Simulation summary

chalcopyrite copper gallium telluride [I$\bar{4}$2d] (+0.5% uniaxial strain along [110]) was studied in PET-OMat-S (machine-learned potential), where its volume equals 28.3 A^3/atom.
Within DFT (LDA), Cd$_3$SbBr$_3$ [Pm$\bar{3}$m] is found to have a formation energy per atom of -0.64 eV per atom.
BaSrZr2O6 [Imm2] (+2% uniaxial strain along [100]) was studied in DFT-r2SCAN, where its volume equals 14.6 A^3/atom.
the Sc-Mn-Pd compound Sc$_5$MnPd$_4$ [P4/mmm] (spins alternating (100) planes) was studied in MS0 (remark: doubtful), where its largest local spin magnetic moment μ$_{spin}$ equals 2.544 μ_B.
the V-Co-Pd compound VCo$_3$Pd$_2$ [C2/m] was studied in PET-OMat-S (machine-learned potential), where its B$_0$ equals 174 GPa.
strontium cobalt antimonide (SrCoSb) [P6$_3$/mmc] was studied in DFT-PBEsol, where its volume equals 24.3 A^3/atom.
Within EV93, lead cadmium selenide (PbCd$_4$Se$_5$) [I4/mmm] is found to have an average DOS within approximately ±0.2 eV of the Fermi level of 0.079 states/eV per atom.
Rb2PbTe2 [Ibam] (+0.75% biaxial strain in the (001) plane) was studied in DFT-HSE06, where its volume equals 48.2 A^3/atom.
the Sr-Hg-Ga compound SrHg$_3$Ga [I4mm] was studied in DFT-r2SCAN, where its formation energy per atom equals -0.36 eV per atom.
Within r2SCAN+D3(BJ), Bi3InS6 [R3m] is found to have a theoretical energy band gap of 1.19 eV.
Within r2SCAN-L, calcium chromium fluoride (CaCrF$_6$) [R$\bar{3}$] is found to have a net magnetic moment μ of 0.25 Bohr magnetons per atom.
Within SevenNet-l3i5 (machine-learned potential), Nb5Ru [Cmmm] is found to have a formation energy per atom of -0.07 eV per atom.
cesium cobalt sulfide (CsCoS$_2$) [R3m] was studied in MACE-MPA-0 (machine-learned potential), where its G$_{Hill}$ equals 34.57 GPa, its VRH-averaged elastic modulus E equals 87.17 GPa, its stiffness matrix element C11 equals 116.5 GPa, its stiffness matrix element C12 equals 43.74 GPa, its stiffness matrix element C13 equals 28.81 GPa and its stiffness matrix element C33 equals 112.2 GPa.
Within DFT (LDA), PoSe$_2$ [R$\bar{3}$m] (+2% uniaxial strain along [1-100]) is found to have a ΔE vs. the undeformed cell of 1.723 meV per atom and a σ$_{uniaxial}$ (tensile > 0) of 1.006 GPa.
Within rSCAN, hexagonal La2O2S [P-3m1] (+3% biaxial strain in the (0001) plane) is found to have a theoretical minimum direct band gap of 3.897 eV.
Be4ZnTe5 [I-4m2] was studied in DFT-PBEsol, where its formation energy per atom equals -0.34 eV per atom.
In2Ga2AsSb3 [P3m1] was studied in DFT-PBEsol (remark: without LO-TO splitting), where its highest-frequency Γ mode without LO–TO splitting equals 212 cm-1.
lanthanum lutetium scandium oxide (La$_3$LuSc$_2$O$_9$) [P3m1] was studied in WC (remark: doubtful: it includes the strain energy of another functional's geometry), where its formation energy per atom equals -3.48 eV per atom.
Rb2ZnPo2 [Ibam] was studied in DFT-PBEsol, where its formation energy per atom equals -0.68 eV per atom.
NaNCO [R3m] (+2.4% biaxial strain in the (0001) plane) was studied in DFT-PBEsol, where its (0001) out-of-plane strain equals -1.072 %.
CrAl3 [I4/mmm] was studied in DFT-r2SCAN, where its transverse acoustic velocity v$_T$ in polycrystalline form equals 4.896 km s⁻¹ and its Θ$_D$ (elastic) equals 654.0 K.
yttrium nitride (Y$_4$N$_3$) [R$\bar{3}$m] (at 16 GPa) was studied in DFT-r2SCAN, where its dilatation ΔV/V equals -10.47 %.
Within DFT-HSE06, calcium magnesium selenide (CaMg$_5$Se$_6$) [C2/m] is found to have a theoretical minimum direct band gap of 3.386 eV.
Within r2SCAN-L, HfTaSi$_2$C$_4$ [P3m1] is found to have a formation energy per atom of -0.11 eV per atom.
Within HSE06@PBE, MgGeO3 [P4mm] is found to have a theoretical energy band gap of 3.34 eV. As measured, MgGeO3 (Pbca) has an optical gap of 5.68 eV (polycrystal, 295 K, diffuse reflectance).
Within DFT-HSE06, manganese rhodium tungsten oxide (MnRh$_2$WO$_8$) [Cmmm] (-3.6% biaxial strain in the (100) plane) is found to have a theoretical energy band gap of 0.00 eV.
Ga7P2N4Sb [R3m] was studied in DFT-PBEsol, where its volume equals 15.7 A^3/atom.
Within rVV10, copper gallium sulfide (CuGa$_2$S$_4$) [P$\bar{3}$m1] is found to have a formation energy per atom of -0.60 eV per atom.
LuTiNO$_2$ [Imma] was studied in vdW-DF-C09 (remark: doubtful: the gap is so narrow that the bands may be inverted), where its effective mass of electrons equals 0.44 m_e.
Within LAK, the Ta-W-Mo compound Ta$_2$W$_4$Mo [R$\bar{3}$m] is found to have an average DOS within approximately ±0.2 eV of the Fermi level of 0.350 states/eV per atom.
calcium iron rhodium phosphide (CaFeRhP$_2$) [I$\bar{4}$m2] was studied in DFT-r2SCAN, where its average DOS within approximately ±0.2 eV of the Fermi level equals 0.371 states/eV per atom.
Within DFT-r2SCAN, hexagonal zirconium monoxide [P$\bar{6}$2m] (+1.5% biaxial strain in the (0001) plane) is found to have an average DOS within approximately ±0.2 eV of the Fermi level of 0.043 states/eV per atom, a ΔE vs. the undeformed cell of 6.451 meV per atom and a mean in-plane normal stress in the tension-positive convention of 5.329 GPa.